[HSE06 hybrid DFT] LuAsO4 (space group P4/nbm): calculated lowest direct bandgap = 5.259 eV
[DD-r2SCANH] zinc-blende cadmium(II) sulfide (space group F4̄3m, #216), +0.75% strain applied along the [111] axis: calculated lowest direct bandgap = 2.406 eV [experimental value: unstrained CdS (sphalerite, F-43m): band gap 2.4 eV]
[GW (G₀W₀@HSE06)] Sr₂OTe (space group P4/nmm, #129): calculated lowest direct bandgap = 3.497 eV
[PBEsol+D3(BJ)] SnSi₇C₈ (space group F4̄3m, #216): calculated lowest direct bandgap = 1.341 eV
[GGA-PBEsol] Cu₄Zr₂Se₃S₃ (space group Cm, #8), -4.5% (001) biaxial strain, out-of-plane dimension fixed (remark: doubtful: the gap is so narrow that the bands may be crossed or inverted): calculated lowest direct bandgap = 0.199 eV
[HSE03] SiC (space group Imm2): calculated lowest direct bandgap = 2.349 eV [experimental value: SiC (cubic, F-43m): smallest direct gap 6.0 eV (300 K)]
[HSE06+D3] rhombohedral tungsten disulphide, -1.6% strain applied along the [11̄00] axis: calculated lowest direct bandgap = 2.539 eV, ΔE vs. the undeformed cell = 3.635 meV/atom, uniaxial tensile stress (negative in compression) = -4.205 GPa [experimental value: unstrained WS2 (3R, R3m): smallest direct gap 2.06 eV (77 K, A exciton transition energy, exciton binding not added)]
[SCAN+rVV10] InGaO₃ II, applied [0001]–[112̄0] shear of +2.25%: calculated lowest direct bandgap = 2.366 eV [experimental value: unstrained InGaO3 (β-Ga2O3 type, C2/m): band gap 3.3 eV (approximate)]
[r2SCAN meta-GGA] MgBeSi₂As₄ (space group I4̄, #82): calculated lowest direct bandgap = 1.476 eV
[evGW0@r2SCAN] platinum(IV) sulfide (space group R3̄m, #166): calculated lowest direct bandgap = 1.613 eV
[GW (G₀W₀@PBE)] MgCdZn₃S₅ (space group R3m, #160): calculated lowest direct bandgap = 2.800 eV
[M08-HX] CdAlAsTe (space group R3m, #160): calculated lowest direct bandgap = 3.605 eV
[SCAN+rVV10] yttrium mononitride (space group P6₃/mmc, #194): calculated lowest direct bandgap = 1.354 eV [experimental value: YN (Fm-3m): smallest direct gap 1.45 eV (powder, optical absorption edge)]
[r2SCAN meta-GGA] Cd₆SSe₄Te (space group P3m1, #156): calculated lowest direct bandgap = 0.452 eV
[PBE0] Al2SiTe (space group I-42d): calculated lowest direct bandgap = 2.233 eV, Hill shear modulus = 33.21 GPa, Young's modulus (Voigt–Reuss–Hill average) = 83.92 GPa, elastic stiffness constant C11 = 89.40 GPa, elastic stiffness constant C12 = 43.73 GPa, elastic stiffness constant C13 = 43.09 GPa
[HSE12] strontium disulfide (space group I4/mcm, #140): calculated lowest direct bandgap = 3.268 eV